DFT results

According to DFT (r2SCAN), In2ZrF6 in C2/m (-2% uniaxial strain along [100]) has an energy difference ΔE with respect to the unstrained lattice of 1.128 meV per atom and an applied uniaxial stress (σ > 0 for tension) of -0.915 GPa.
According to HSE06+D3(BJ), HfSn2S6 in P-31m has a calculated E_gap of 1.39 eV.
According to HSEsol+SOC, V4TiC4 in I4/m has a V/N of 9.7 Å^3/atom.
At the hybrid DFT (HSE06) level, Be2Si2P3Sb in C2 (remark: without LO-TO splitting) shows an ω_max(Γ) of 590 1/cm.
According to DFT (PBEsol), Rh5Cu in P4/mmm (at p = 4 GPa) has a V/N of 13.0 Å^3/atom.
As measured, unstrained CsIO3 (R3m) has a band gap of 4.2 eV (powder). At the rMGGAC level, CsIO3 in R3m (lattice parameters set to RbIO3 values) shows a calculated lowest direct bandgap of 3.586 eV.
At the AM05 level, Sr2AlNbO6 in I4/m (uniaxial strain ∥ [110]: -1.2%) shows a calculated E_gap of 3.09 eV.
According to DFT (r2SCAN), PdNiO2 in R-3m (under biaxial strain of +0.5% in the (0001) plane) has an out-of-plane strain normal to (0001) of -0.271 %.
According to MS1, CaZnSi2N4 in I-4 has a ΔE_f of -0.93 eV/atom.
According to DFT (PBEsol), In2Al3As3Sb2 in Imm2 has a calculated lowest direct bandgap of 0.323 eV.
At the DFT (r2SCAN) level, Ta4ZrNbW2Co4 in Amm2 (under biaxial strain of +1.5% in the (001) plane) shows a distance from Nb to its farthest first-shell neighbor of 3.243 Å and an out-of-plane strain normal to (001) of -1.639 %.
According to rev-vdW-DF2, HfZr2Se3S3 in P1 has a ΔE_f of -1.60 eV/atom.